First-principles data

DFT-r2SCAN gives tetragonal LaIrSiP (P4/nmm, tetragonal) an elastic tensor component C33 of 181.3 GPa, an elastic tensor component C44 of 47.76 GPa, a polycrystalline Poisson's ratio ν (Hill average) of 0.251, a v_L (polycrystal) of 5.052 km s⁻¹, a speed of sound (shear waves, polycrystal) of 2.912 km s⁻¹ and a Debye temperature from elastic wave velocities of 354.5 K.
WC predicts that orthorhombic Cs₃TaSe₃Te (Cmc2₁, orthorhombic) has a calculated direct gap E_g,dir of 2.081 eV.
HSEsol predicts that alpha-dimagnesium tricarbide has a calculated band gap of 2.37 eV.
MACE-MPA-0 (machine-learned potential) predicts that trigonal Hf₆Al₂O (P3̄m1, trigonal) has an atomic volume of 18.3 A^3/atom.
HSE06+D3(BJ) predicts that C8H18N2O4 (C2/m) (at 4 GPa) has an effective mass of electrons of 1.79 m0.
HSE03 predicts that monoclinic Ti₂IrAl₅ (C2/m, monoclinic) has a density of states within about 0.2 eV of the Fermi energy of 0.378 states/eV per atom.
PET-MAD-S 1.6+D3(BJ) (machine-learned potential) gives rhombohedral BiAt₃ (R3̄, rhombohedral) an atomic volume of 44.2 A^3/atom.
DFT-r2SCAN predicts that trigonal SiGeC₂ (P3m1, trigonal) has a hole effective mass (harmonic mean over directions) of 0.549 m0.
DFT-r2SCAN predicts that In2AlBAs4 (Amm2) (on the lattice of In2AlBP4) (remark: doubtful: the gap is so narrow that the bands may be crossed or inverted) has a calculated band gap of 0.11 eV.
MACE-MPA-0 (machine-learned potential) predicts that monoclinic Co₃Ni₂Si₅ (C2/m, monoclinic) has an atomic volume of 10.7 A^3/atom.
DFT-PBEsol gives ilmenite-type ZnSiO3 (R-3) a bulk modulus of 206 GPa. When it is measured, the bulk modulus is 216 GPa (powder, static compression to 12 GPa).
SevenNet-l3i5 (machine-learned potential) gives rhombohedral Al₇As₃Sb₄ (R3m, rhombohedral) a bulk modulus of 55 GPa.
DFT-PBEsol predicts that monoclinic PbVO₃ (P2₁/m, monoclinic) (in the ferromagnetic phase) has a magnetic moment per atom of 0.20 μ_B/atom.
DFT-r2SCAN predicts that orthorhombic caesium uranate (Cs₂UO₄) (Cmmm, orthorhombic) has a density of 4.993 g/cm³, a mean NN distance of 2.320 Å, a lattice constant a of 9.192 Å, a unit-cell parameter b of 11.45 Å, a lattice parameter c of 3.588 Å and a ⟨d⟩ from the Cs site to its 6 NNs of 3.054 Å. In experiments on Cs2UO4 (tetragonal, I4/mmm), the density is 6.6 g/cm³ (298 K).
MN12-SX predicts that cubic ScPt₇ (Fm3̄m, cubic) (remark: doubtful) has a density of states within about 0.2 eV of the Fermi energy of 0.752 states/eV per atom.
r²SCAN+rVV10 predicts that 4H-SnS2 (P63mc) (at 4 GPa) has a strong-absorption edge at α = 10 × 10⁴ cm⁻¹ of 2.523 eV, a reflectance (589 nm) of 28.59 %, a 589 nm refractive index of 3.297, a k at 589 nm of 0.049, a 193 nm refractive index of 2.539 and a k at 193 nm of 2.531. When SnS2 (P-3m1) at ambient pressure is measured, the refractive index is 2.16 (at 589 nm, least principal value).
DFT-r2SCAN gives tetragonal SrCaCd₂O₄ (I4/mmm, tetragonal) (lattice fixed to that of SrCaCu₂O₄) a mean NN distance of 2.095 Å and a ⟨d⟩ from the Cd site to its 4 NNs of 1.942 Å.
DFT-r2SCAN gives SnGe3Se3Te (Amm2) a median energy of optical transitions of 1.895 eV.
DFT-PBEsol predicts that Li2WF6 (P312) has a formation energy of -2.52 eV/atom.
EAM (force field) predicts that rhombohedral CoAl₆ (R3̄m, rhombohedral) has an atomic volume of 15.8 A^3/atom.
DFT-r2SCAN gives tetragonal Ti₃Co₂Cu (P4/mmm, tetragonal) (+2.25% shear, axes [001] and [100]) a density of states within about 0.2 eV of the Fermi energy of 1.160 states/eV per atom, an elastic strain energy of 1.166 meV/atom and a shear stress σ_s of 1.271 GPa.
DFT-PBEsol gives Al4NSb3 (Amm2) (at 4 GPa) a density of 4.922 g/cm³, a mean NN distance of 2.255 Å and a ⟨d⟩ from the Sb site to its 4 NNs of 2.659 Å.
DFT-r2SCAN predicts that orthorhombic TiRuPtCu (Pmmm, orthorhombic) (6 GPa) has a lattice constant a of 3.470 Å, a unit-cell parameter b of 3.844 Å, a lattice parameter c of 4.032 Å, a density of 12.59 g/cm³, a mean NN distance of 2.589 Å and a ⟨d⟩ from the Ru site to its 12 NNs of 2.678 Å.
HSE12 gives triclinic Ag₃AuO₆ (P1, triclinic) a calculated band gap of 2.16 eV.